HSE06 gives ZnBe4S2Se3 [No. 119] a calculated band gap Eg of 3.66 eV.

r2SCAN gives Y6As2P3Te [No. 12] (remark: without LO-TO splitting) an ω_max(Γ) of 309 cm^-1.

PBEsol gives ScTi2B6 [No. 191] a K0 of 242 GPa.

LDA gives KAg3HfTe4 [No. 215] a frequency of the lowest Γ-point optical mode (negative values denote imaginary frequencies) of 32.85 cm^-1.

PBEsol+SOC gives UFe2Si2 [I4/mmm] (+2.25% biaxial strain in the (001) plane, other dimensions held) a magnetization M of 0.10 μ_B/atom.

r2SCAN predicts that SrCoPdO6 [No. 163] has an atomic volume of 13.1 A^3/atom.

MVS gives Hf2W7 [No. 164] ((0001) in-plane biaxial strain of -3%) a calculated band gap Eg of 0.00 eV.

vdW-DF-C09 predicts that ZrMo2O8 [No. 164] (uniaxial [1-100] strain of +2%, laterally clamped) has a me* of 0.79 m₀.

r2SCAN predicts that L12 Pd3Sn [No. 221] ((111) in-plane biaxial strain of +1.5%) has an atomic volume of 16.4 A^3/atom. As measured, unstrained Pd3Sn (Pm-3m) has a volume of 15.71 Å³/atom (diffraction).

TPSS predicts that Mg2Sc2Pt3 [No. 166] ((0001) in-plane biaxial strain of -3%) has a calculated band gap Eg of 0.00 eV.

PBEsol predicts that TiAlS3 [Pnma] has an average DOS within approximately ±0.4 eV of the Fermi level of 0.521 states/eV per atom, a spin polarisation of the electronic states near the Fermi level of 78.06 % and a largest atomic spin magnetic moment of 0.827 μ_B.

OFR2 predicts that TiPdGe [Pnma] (remark: doubtful: it includes the strain energy of another functional's geometry) has a formation energy per atom of -0.72 eV/atom.

PET-MAD-S 1.6 (machine-learned potential) predicts that Ti5Pt [No. 65] (uniaxial strain ∥ [010]: +1%) has an atomic volume of 16.6 A^3/atom.

PET-OMAD-S (machine-learned potential) gives Hf2TlC [No. 194] an atomic volume of 17.4 A^3/atom.

LDA+U gives InFeB2O6 [No. 148] (120° spin spiral) a magnetization M of 0.00 μ_B/atom.

EAM (force field) predicts that Fe2Co5 [No. 71] has a K0 of 161 GPa.